First-principles data

CsCaBi (P4/nmm), at 3 GPa by DFT-r2SCAN → isotropic shear modulus μ (Hill approximation) 7.16 GPa, E_Hill 19.88 GPa, elastic stiffness coefficient c11 47.22 GPa, elastic stiffness coefficient c12 17.46 GPa, elastic stiffness coefficient c13 23.17 GPa
tetragonal Nb2MoCo6Al3 (P4/mmm) by MACE-MPA-0 (machine-learned potential) → isotropic shear modulus μ (Hill approximation) 97.77 GPa, E_Hill 254.6 GPa, elastic stiffness coefficient c11 326.4 GPa, elastic stiffness coefficient c12 122.7 GPa, elastic stiffness coefficient c13 170.5 GPa, elastic stiffness coefficient c33 363.1 GPa
tetragonal LaRu2In2B (P4/mmm) by PET-OMat-S (machine-learned potential) → isotropic shear modulus μ (Hill approximation) 78.31 GPa, E_Hill 193.3 GPa, elastic stiffness coefficient c11 267.2 GPa, elastic stiffness coefficient c12 61.21 GPa, elastic stiffness coefficient c13 62.49 GPa, elastic stiffness coefficient c33 194.1 GPa
Cd2Hg2STe3 (P3m1) by MACE-MPA-0+D3(BJ) (machine-learned potential) → isotropic shear modulus μ (Hill approximation) 11.52 GPa, E_Hill 31.60 GPa, elastic stiffness coefficient c11 59.84 GPa, elastic stiffness coefficient c12 37.35 GPa, elastic stiffness coefficient c13 27.35 GPa, elastic stiffness coefficient c33 65.91 GPa
zinc-blende GaSb (F-43m) by PET-OMat-S (machine-learned potential) → isotropic shear modulus μ (Hill approximation) 30.32 GPa, E_Hill 74.48 GPa, elastic stiffness coefficient c11 74.48 GPa, elastic stiffness coefficient c12 31.30 GPa, elastic stiffness coefficient c44 38.05 GPa, isotropic Poisson ratio (VRH) 0.228 [measured: shear modulus = 34 GPa (polycrystal, 298 K), Young's modulus = 85 GPa (polycrystal, 298 K), C11 = 88.42 GPa (zincblende, 298 K), C12 = 40.33 GPa (298 K, ultrasonic wave velocities), C44 = 43.16 GPa (single crystal, 298 K), Poisson's ratio = 0.3 (sphalerite)]
monoclinic RuMo2Si2 (C2/m) by PET-OMat-S (machine-learned potential) → isotropic shear modulus μ (Hill approximation) 72.05 GPa, E_Hill 194.7 GPa, isotropic Poisson ratio (VRH) 0.351, longitudinal sound velocity v_l (polycrystalline) 6.233 km/s, polycrystalline shear wave velocity 2.987 km/s, Debye temperature (elastic) 411.4 K
tetragonal Y2Zn2Pb (P4/mbm) by DFT-PBEsol → isotropic shear modulus μ (Hill approximation) 40.77 GPa, E_Hill 102.2 GPa, elastic stiffness coefficient c11 120.7 GPa, elastic stiffness coefficient c12 39.65 GPa, elastic stiffness coefficient c13 49.28 GPa, elastic stiffness coefficient c33 105.7 GPa
tetragonal AgAlSiSe4 (I-4) by SevenNet-0 (machine-learned potential) → isotropic shear modulus μ (Hill approximation) 15.89 GPa, E_Hill 41.09 GPa, elastic stiffness coefficient c11 48.24 GPa, elastic stiffness coefficient c12 21.40 GPa, elastic stiffness coefficient c13 27.90 GPa, elastic stiffness coefficient c33 47.74 GPa